DFT results

Q: What does r2SCAN with HSE06 band edges give for a S dopant on a N site (S(N)) in beta-Ca3N2 (at the allowed chemical potentials that minimize its formation energy) (remark: further charges may be stable)?
A: The formation energy with Fermi level at valence band top (charge +1) is -0.56 eV and the formation energy with Fermi level at valence band top (charge 0) is 1.13 eV.

When Cu2Sb (P4/nmm) is measured, the formation enthalpy is -12 kJ/mol (thermochemical compilation).
Task: estimate the optB86b-vdW result for Cu2Sb [P4/nmm].
Answer: energy of formation 0.03 eV/atom

Q: What does r2SCAN with spin–orbit coupling give for Nb6MoCo [#139]?
A: The magnetic anisotropy constant is -0.053 MJ/m³ and the magnetic anisotropy energy is -0.045 meV per magnetic atom.

Task: estimate the r2SCAN+rVV10 with HSE06 band edges result for the SbI3/PbFI vdW heterojunction.
Answer: electron barrier from the lower sheet into the upper 0.158 eV

Q: What does r2SCAN meta-GGA give for RbCoIrS3 [#11]?
A: The field gradient Vzz (Ir) is 4.22 ×10²¹ V/m², the field gradient's asymmetry (Ir) is 0.91, the quadrupole coupling size (Ir) is 83.3 MHz and the highest NQR line (Ir) is 47.1 MHz.

Task: estimate the r2SCAN+rVV10 result for the PbFI/HfSe2 vdW heterojunction.
Answer: interface dipole -0.079 eV

Q: What does r2SCAN meta-GGA give for Os-189 Mossbauer data on LiCm2OsO6 [#14]?
A: The quadrupole coupling (Os) is 2.36 mm/s, the field gradient Vzz (Os) is 3.32 ×10²¹ V/m² and the field gradient's asymmetry (Os) is 0.47.

Q: What does r2SCAN with spin–orbit coupling give for electrons in Fe(C4H4N8)(SCN)2·2H2O [P-1] (remark: The undoped crystal's own electrons and holes change the coefficient by 10 μV/K or more up to 10¹⁹ per cm³ at 600 K and up to 10²⁰ at 900 K, and the second set's often at heavier doping and lower temperature too. Those values hang on the gap, and on giving electrons and holes the same relaxation time. r2SCAN usually makes a gap too narrow; The electrons are so heavy that they may hop rather than move in bands, which the calculation assumes)?
A: The Seebeck coefficient at 900 K (doping 1e+18 per cm³) is -7 μV/K.

Task: estimate the r2SCAN meta-GGA result for IrB3 [#187].
Answer: daylight through a 10 nm film 54 %

Task: estimate the r2SCAN meta-GGA result for the 197Au Mössbauer spectrum of Sr5Pd2Au2 [Cmce].
Answer: quadrupole splitting (Au) -0.17 mm/s, field gradient Vzz (Au) -1.60 ×10²¹ V/m² and field gradient's asymmetry (Au) 0.21

Task: estimate the r2SCAN meta-GGA result for YbHfIr2 [P4/mmm].
Answer: field gradient Vzz (Hf) -2.74 ×10²¹ V/m², quadrupole coupling size (Hf) 223 MHz, highest NQR line (Hf) 47.8 MHz, field gradient Vzz (Ir) 5.23 ×10²¹ V/m² and field gradient's asymmetry (Ir) 0.00

Q: What does r2SCAN+rVV10 give for PbBi6Te10 [#166]?
A: The rms displacement at 298 K (Pb, c) is 0.128 Å, the rms displacement at 298 K (Pb, perpendicular to c) is 0.114 Å, the rms displacement at 298 K (Bi, c) is 0.132 Å, the rms displacement at 298 K (Bi, perpendicular to c) is 0.109 Å, the rms displacement at 298 K (Te, c) is 0.113 Å and the rms displacement at 298 K (Te, perpendicular to c) is 0.103 Å.

Task: estimate the r2SCAN with spin–orbit coupling result for MnCoRh6 [P4/mmm].
Answer: magnetic anisotropy constant -0.66 MJ/m³ and magnetic anisotropy energy -0.22 meV per magnetic atom

Q: What does r2SCAN+rVV10 with HSE06 band edges give for Ca2GeO4(101) (Pnma)/CrGeTe3(0001) (R-3)?
A: The valence offset (film less substrate) is -0.97 eV and the conduction offset (film less substrate) is 3.93 eV.

Task: estimate the r2SCAN with spin–orbit coupling result for RhPdPt6 [#123].
Answer: magnetic anisotropy constant -2.58 MJ/m³ and magnetic anisotropy energy -1.9 meV per magnetic atom

Q: What does HSE06 with spin–orbit coupling give for n-type carriers in Ba3Ge2N2 [#11]?
A: The Seebeck coefficient at 300 K (doping 1e+18 per cm³) is -5 μV/K, the Seebeck coefficient at 300 K (doping 1e+19 per cm³) is -5 μV/K and the Seebeck coefficient at 300 K (doping 1e+20 per cm³) is -5 μV/K.